r²SCAN predicts that Ga2La3Eu3O10 [Fmm2] has an enthalpy of formation of -2.91 eV/atom.
PW91 predicts that Ta2W [I4/mmm] (at the lattice parameters of WMo2) has a theoretical bandgap energy of 0.00 eV.
In experiments on unstrained Sr2Cu3O4Cl2 (I4/mmm), the ordered moment is 0.8 μB (single crystal, for Cu, 10 K, neutron diffraction). r²SCAN gives Sr2Cu3O4Cl2 [I4/mmm] (on the lattice of Sr2Cu3O4Br2) (remark: doubtful) an electronic density of states near the Fermi level (within about 0.4 eV) of 0.176 states/eV per atom and a max. atomic spin moment m_s of 0.620 μB.
SevenNet-l3i5 (machine-learned potential) gives HfZr3S8 [Amm2] (remark: without LO-TO splitting) a highest phonon wavenumber at q = 0 (without LO–TO splitting) of 359 cm⁻¹.
PBE predicts that LiGa3 [Pm-3m] ((111) plane strained biaxially by -2.4%, remaining dimensions unchanged) has an electronic density of states near the Fermi level (within about 0.2 eV) of 0.351 states/eV per atom, a strain energy E_s of 6.976 meV/atom and an avg. in-plane stress (+ = tension) of -3.037 GPa.
PET-MAD-S 1.6 (machine-learned potential) predicts that AlBN2 [R3m] has an enthalpy of formation of -1.11 eV/atom.
PBE+D3(BJ) gives PbZnO3 [C2/m] a V/N of 13.9 Å³ per atom.
PBEsol predicts that BaC2 [C2/c] has an energy per atom referenced to the I4/mmm structure of -14.03 meV/atom.
PBE predicts that Y2MgTe4 [P-6m2] (biaxially strained by -1% in the (0001) plane) has a V/N of 40.2 Å³ per atom.
PBE predicts that Pd3Ag3Sn2 [R-3m] has an enthalpy of formation of -0.24 eV/atom.
In the lab, PbHfO3 (Pbam) shows a volume of 13.97 Å³/atom (diffraction). optB88-vdW gives cubic PbHfO3 [Pm-3m] a V/N of 14.1 Å³ per atom.
PET-MAD-S 1.6 (machine-learned potential) gives MgSnN2 [P3m1] an enthalpy of formation of -0.41 eV/atom.
PET-MAD-S 1.6 (machine-learned potential) predicts that ordered PbS0.5Se0.5 [C2/m] has a Voigt–Reuss–Hill shear modulus of 24.74 GPa, a Hill-averaged Young's modulus of 64.06 GPa, a Poisson's ratio (Voigt–Reuss–Hill average) of 0.294, a longitudinal sound speed in the polycrystalline material of 3.309 km s⁻¹, a polycrystalline shear wave velocity of 1.786 km s⁻¹ and a Debye temperature Θ_D from the average sound velocity of 195.2 K.
When PtCu3 (Pm-3m) is measured, the formation enthalpy is -43.2 kJ/mol. r2SCAN+SOC predicts that PtCu3 [Pm-3m] has an enthalpy of formation of -0.15 eV/atom.
PBE predicts that beta-tridymite SiO2 (biaxially strained by -0.8% in the (10-10) plane) (remark: doubtful) has a hole eff. mass (directional harmonic avg.) of 1.494 m₀.
PBE predicts that ordered Ge0.75Sn0.25O2 [Immm] has a hole eff. mass (directional harmonic avg.) of 1.389 m₀.
PBEsol gives TeSe3 [P4/mmm] (-0.8% [001] uniaxial strain) (remark: without LO-TO splitting) a highest phonon wavenumber at q = 0 (without LO–TO splitting) of 166 cm⁻¹.
PBEsol predicts that CdZnTe2 [P-4m2] has a compression modulus of 46 GPa.
PBE gives CeTiO2S [P4/mmm] a ρ of 5.557 g/cc, a mean nearest-neighbour distance of 2.229 Å, a lattice constant a of 3.966 Å, a c lattice constant of 4.790 Å and an average distance from the Ce site to its 12 nearest neighbors of 3.007 Å.
When unstrained PdK2Cl4 (P4/mmm) is measured, the volume is 28.77 Å³/atom (diffraction). r²SCAN gives PdK2Cl4 [P4/mmm] (biaxially strained by +2.4% in the (100) plane) a V/N of 30.2 Å³ per atom.
GFN1-xTB (tight binding) gives PbSi5N8 [R-3m] (on the lattice of GeSi5N8) a theoretical bandgap energy of 2.24 eV.
GFN1-xTB (tight binding) gives an atomically thin sheet of ZrSe2 (uniaxial strain ε_yy = +3%, y in-plane and ⊥ shortest lattice vector) (remark: without LO-TO splitting) a highest phonon wavenumber at q = 0 (without LO–TO splitting) of 201 cm⁻¹.
GLLB-SC predicts that Ti2ZrHfO8 [C222] (remark: doubtful) has an electron effective mass m* of 1.07 m₀.
SCAN gives rock-salt HfC [Fm-3m] an electronic density of states near the Fermi level (within about 0.2 eV) of 0.124 states/eV per atom.